Computed values

r2SCAN meta-GGA run on Cs₂BaNb₂O₇ (space group C2/m) finished: cell volume per atom = 16.7 Å³/atom
r²SCAN+rVV10 run on BaHo₂Te₄ (space group Pnma) finished: cell volume per atom = 35.0 Å³/atom; vs experiment: volume = 34.70 Å³/atom (diffraction)
r2SCAN meta-GGA run on Ni₂Pd₁₃ (space group P1̄), (1 1 2̄) surface finished: E_ads(C) from r2SCAN = 1.834 eV, ΔE_ads(CH₃) at the r²SCAN level = 0.70 eV, r2SCAN adsorption energy of C relative to that of CH₃ = 1.14 eV
r2SCAN meta-GGA run on Ce₂O₂Te (space group I4/mmm) finished: calculated smallest direct band-gap energy Eg,dir = 0.42 eV, calculated Eg (with SOC) = 0.25 eV; vs experiment: band gap = 2.1 eV (powder, diffuse reflectance)
r2SCAN meta-GGA run on Pd₂CuAl (space group Fm3̄m) finished: density = 9.28 g/cm³, energy above the convex hull of competing phases = 13 meV atom⁻¹, energy of cohesion = 4.55 eV/atom, electronic DOS g(EF) = 0.39 per eV per atom
r2SCAN meta-GGA run on CsVWO₆ (space group Imma) finished: net spin moment = 0.00 Bohr magnetons per atom
r2SCAN meta-GGA run on FeCo₂Si₂ (space group Pmma) finished: E_f = -0.27 eV/atom
r²SCAN+rVV10 run on TaGa (space group P4/mmm) finished: net spin moment = 0.00 Bohr magnetons per atom
r2SCAN meta-GGA run on Fe₂BeSi (space group I4/mmm), (1 0 2) surface finished: γ_surf = 2.34 J m-2
HSEsol run on Cu₂HgGeTe₂Se₂ (space group C2) finished: cell volume per atom = 25.1 Å³/atom
r2SCAN meta-GGA run on wurtsalt ZnZrN₂ finished: calculated V(dE_g/dV) = -0.25 eV, hydrostatic pressure coefficient of Eg = 1.3 meV per GPa
r²SCAN+rVV10 run on Th₂In (space group I4/mcm) finished: density = 10.56 g/cm³, energy above the convex hull of competing phases = 14 meV atom⁻¹, energy of cohesion = 5.39 eV/atom, electronic DOS g(EF) = 0.80 per eV per atom
the study of a defect in HSE06 (with r²SCAN+rVV10's lattice and size correction) run on Ca2Bi10O17 (space group P1), Po on Bi's site finished: acceptor transition level of the defect above the valence band maximum (HSE06) = 2.61 eV, distance of the deepest charge transition level from the closer band edge, calculated with HSE06 = 0.97 eV, HSE06 donor transition level of the dopant below the conduction-band minimum = 0.97 eV
r2SCAN meta-GGA run on CaRh₂Sn (space group Fm3̄m), (1 1 0) surface finished: E_ads(C) from r2SCAN = 1.638 eV, ΔE_ads(CH₃) at the r²SCAN level = 0.53 eV, r2SCAN adsorption energy of C relative to that of CH₃ = 1.10 eV
a hybrid's calculation of manganese's light (HSE06 ΔSCF on r²SCAN+U's structure, scaled to measurement) run on Mg5Se4S (space group Cmc21), ion: Mn2+ finished: Mn²⁺ emission energy = 2.24 eV
r2SCAN meta-GGA run on Er₂(SeO₃)₃ (space group P1̄) finished: cell volume per atom = 14.1 Å³/atom; vs experiment: volume = 14.99 Å³/atom (diffraction)
r²SCAN (on a learned potential's structures, which DFT didn't relax again where its forces were small, with any size correction from that potential's own relaxations) run on Y₆IrO₁₂ (space group R3̄) finished: O vacancy migration barrier along the lowest-energy path = 0.92 eV
r²SCAN+rVV10 run on zinc-blende Ge₀.₅Si₀.₅ (space group F4̄3m) finished: density = 3.95 g/cm³, energy above the convex hull of competing phases = 14 meV atom⁻¹, energy of cohesion = 4.43 eV/atom
r2SCAN meta-GGA run on ScIn₈(AsF₆)₇F₆ (space group R3̄) finished: net spin moment = 0.00 Bohr magnetons per atom
r2SCAN meta-GGA run on Sr₃SnH₂ (space group Cmcm), (2 2 1) surface finished: γ_surf = 0.55 J m-2
r²SCAN+rVV10 run on Ca₂LaGeN (space group P4/mmm) finished: cell volume per atom = 22.9 Å³/atom
QSGW with the vertex run on SrCa₂O₃ (space group P3̄m1) finished: fundamental gap from vertex-corrected quasiparticle self-consistent GW = 7.20 eV, minimum vertical gap Eg,dir at the vertex-corrected QSGW level = 7.52 eV
r2SCAN meta-GGA run on Co₈Ni₂₃Ru (space group P4/mmm) finished: cell volume per atom = 10.8 Å³/atom
r2SCAN meta-GGA run on YGeSi (space group Cmcm), (041) surface finished: γ_surf = 0.79 J m-2
r2SCAN meta-GGA run on Fe₅Al₆ (space group Immm) finished: shear elastic modulus = 79 GPa, elastic modulus = 198 GPa
HSE06 hybrid DFT run on Bi₁₅PdSc₁₆S₄₈ (space group P1) finished: calculated band gap Eg = 1.15 eV
the study of a defect (r²SCAN+rVV10, against HSE06's band edges) run on Bi4Te3Se3 (space group R3m), interstitial S finished: defect formation energy (DFE) with EF at the center of the band gap, under defect-favoring growth conditions = 1.39 eV, interstitial E_f at EF = Eg/2 (elemental chemical potential) = 1.11 eV
r2SCAN meta-GGA run on ScTiSb (space group P4/nmm) finished: average formation energy E_f for a vacancy set = 1.84 eV
r2SCAN meta-GGA run on Y₈B₃₁C (space group Imm2), non-spin-polarized finished: cell volume per atom = 10.0 Å³/atom
r2SCAN meta-GGA run on AgMg₂AlS₄ (space group I4̄2m) finished: cell volume per atom = 21.9 Å³/atom
r2SCAN meta-GGA run on Co₃Os (space group Fm3̄m) finished: calculated band gap Eg = 0.00 eV
HSE06 hybrid DFT run on talc-1A (Mg₃Si₄O₁₀(OH)₂) finished: calculated band gap Eg = 7.30 eV